Computed values

r²SCAN gives a two-dimensional crystal of Br3 Sb1 [C2/m] (4-layer-thick film) an electron affinity χ of 4.2 eV.
PBE gives the (110) surface of full-Heusler Co₂MnGa (film 6.1 angstroms in thickness) an E_vac − EF of 4.6 eV.
PBE gives the (010) surface of Hf1 Si2 Zr1 [Pmc2₁] (film 10.6 angstroms in thickness) a density of states within about 0.2 eV of the Fermi energy of 0.656 states/eV per atom.
PBEsol predicts that Cl1 H1 Na2 [R-3m] (biaxial ε∥ = -0.8% in (0001) ∥ {111}_cubic) has an a-axis lattice constant of 3.692 Å and a c lattice constant of 18.39 Å.
revPBE predicts that the (11-20) surface of Al2 Ge2 Y1 [P-3m1] (film 8.5 angstroms in thickness) has a calculated E_gap of 0.0 eV.
PBEsol0 predicts that the (010) surface of As4 Ga3 In3 Sb2 [Cm] (film 12.8 angstroms in thickness) has an electron affinity χ of 3.6 eV.
PET-OMat-S (machine-learned potential) predicts that a neutral germanium-on-silicon antisite (next to 4 Ge, 3 Nb, 1 Si and 2 W) in Ge1 Nb1 Si3 W1 [Pm] (24-atom supercell, elemental reference states) has an energy of formation of 0.5 eV.
PBEsol predicts that the (110) surface of LaIrP [I41md] (4.4 Å film) has a surface formation energy of 1.2 J m⁻².
LDA predicts that a neutral Ge-on-Mg antisite in MgGeO3 [R32] (40-atom cell, from the pure elements) (remark: doubtful: it includes the strain energy of another functional's geometry) has an energy of formation of 4.6 eV.
PBE predicts that As1 Mn1 Ru1 [P-62m] has a mass density of 8.624 g/cm3, a ⟨dNN⟩ of 2.522 Å, an a-axis lattice constant of 6.529 Å, a c lattice constant of 3.614 Å and a mean Ru–neighbor distance (4 nearest neighbors) of 2.465 Å. In experiments on it, a = 6.518, c = 3.619 Å.
MS2 predicts that a (111) slab of Al1 Sc3 (t ≈ 10 Å, outermost Sc atoms replaced with Zr) has a density of states within about 0.2 eV of the Fermi energy of 1.237 states/eV per atom.
PBE predicts that B2 Ga2 P3 Sb1 [Fmm2] has a volume of 18 Å3/atom.